Calculated properties

SnWO5 in I4mm by PBE -> volume 19.1 Å³/atom
YAl4BN6 in P3m1, #156 by PET-OMat-S (machine-learned potential) -> volume 11.0 Å³/atom
CdNiSeTe in Cm by PBEsol -> volume 24.9 Å³/atom
TiPdNi2Si4 in Pm, #6, biaxial ε∥ = -3%, (001) plane by revPBE -> volume 13.7 Å³/atom
Al5InN4As2 in Cm, #8 by PBEsol -> volume 14.6 Å³/atom
3C-SiC in F-43m, #216, uniaxial strain ∥ [110]: +3% by PBEsol -> volume 10.6 Å³/atom; vs experimental value: unstrained SiC (F-43m): volume 10.35 Å³/atom (diffraction)
AuIn4 in Ccce by PET-OMAD-S (machine-learned potential) -> volume 24.1 Å³/atom
Na2Si2O5 in Ccc2, #37, biaxial ε∥ = +0.5%, (001) plane by r2SCAN -> volume 13.8 Å³/atom; vs experimental value: unstrained Na2Si2O5 (P21/c): volume 12.80 Å³/atom (diffraction)
Ni2CuSn in F-43m, #216, under 4 GPa pressure by PBEsol -> volume 12.8 Å³/atom; vs experimental value: Ni2CuSn (Fm-3m) at ambient pressure: volume 13.05 Å³/atom (diffraction)
GeSi2N4 in Cc, #9, biaxial ε∥ = -0.5%, (010) plane by PBE -> volume 10.4 Å³/atom
LiMnF3 in P2_13, #198 by MACE-MPA-0 (machine-learned potential) (remark: not the ground state) -> volume 12.2 Å³/atom
Ga2AlPAs2 in Imm2 by PET-OMat-S+D3(BJ) (machine-learned potential) -> volume 21.9 Å³/atom